Simulation summary

## L11 PtCu [R-3m, No. 166], +2% equibiaxial strain in (0001)
MEAM (force field) results
remark: without LO-TO splitting
highest phonon wavenumber at q = 0 (without LO–TO splitting): 177 1/cm

## CaC2 [I4/mmm]
PET-OMAD-S (machine-learned potential) results
remark: without LO-TO splitting
highest phonon wavenumber at q = 0 (without LO–TO splitting): 1856 1/cm
experiment: highest zone-centre phonon = 1864 cm⁻¹ (powder, Raman at room temperature)

## rhombohedral antimony, -2.25% equibiaxial strain in (10-10)
PBE+D4 results
Drude ħω_p (rms average over x, y and z): 3.812 eV
directionally averaged resistivity–mean free path product: 36.63 10⁻¹⁶ Ω m²
elastic strain energy: 6.550 meV per atom
average in-plane normal stress (+ tensile, − compressive): -1.713 GPa

## half-Heusler ScNiSb, under uniaxial strain of +2.4% in the [001] direction
GW (G0W0@PBE) results
computed band gap: 0.59 eV
experiment: unstrained ScNiSb (F-43m): band gap = 0.38 eV (Arrhenius fit of resistivity)

## K2S [Fm-3m]
HSE06@PBE results
computed band gap: 3.40 eV

## Al1 B1 N2 [P-4m2, No. 115]
PET-OMAD-S (machine-learned potential) results
volume per atom: 8.1 Å³/atom

## InI [Cmcm]
DFT-r2SCAN results
computed band gap: 1.52 eV

## antiperovskite La3InN [Pm-3m]
RPBE results
density of electronic states g(E) within roughly 0.2 eV on either side of the Fermi level: 0.498 states/eV per atom

## ordered Mg0.75Zn0.25S [P-43m, No. 215]
DFT-HSE06 results
remark: doubtful: it includes the strain energy of another functional's geometry
enthalpy of mixing ΔH_mix from the F-43m end members ZnS and MgS: 7.103 meV per atom

## T2-MgAl2C2
PET-OMat-S (machine-learned potential) results
volume per atom: 11.5 Å³/atom
experiment: volume = 11.49 Å³/atom (298 K, diffraction)

## Al1 As2 B1 [P-4m2, No. 115], at p = 4 GPa
PET-OMat-S (machine-learned potential) results
κl,avg (300 K): 87.03 W m⁻¹ K⁻¹
lattice contribution to the thermal conductivity normal to the c axis at 300 K: 92.06 W m⁻¹ K⁻¹
lattice contribution to the c-axis thermal conductivity at 300 K: 76.97 W m⁻¹ K⁻¹
κl,avg (300 K, no isotope scattering): 88.08 W m⁻¹ K⁻¹

## nickeline (nickel arsenide), +2% equibiaxial strain in (0001)
PET-OMat-S (machine-learned potential) results
elastic strain energy: 6.684 meV per atom
average in-plane normal stress (+ tensile, − compressive): 3.466 GPa

## L12 Pt3Lu [Pm-3m]
DFT-r2SCAN results
volume per atom: 16.6 Å³/atom
experiment: volume = 16.33 Å³/atom (diffraction)

## B2 BePd [Pm-3m]
DFT-PBEsol results
D_calc: 8.747 g/cm3
mean nearest-neighbour distance: 2.423 Å
length of lattice vector a: 2.798 Å
Pd-site bond length averaged over the 8 nearest neighbours: 2.423 Å
experiment: density = 8.54 g/cm³ (X-ray density), a = 2.819 Å (cubic)

## Al1 Ta1 [P4/mmm, No. 123]
DFT-PBE results
volume per atom: 16.8 Å³/atom

## fluorite-type SnO2 [Fm-3m]
DFT-PBEsol results
energy difference ΔE vs. the rutile-type polymorph: 219.9 meV per atom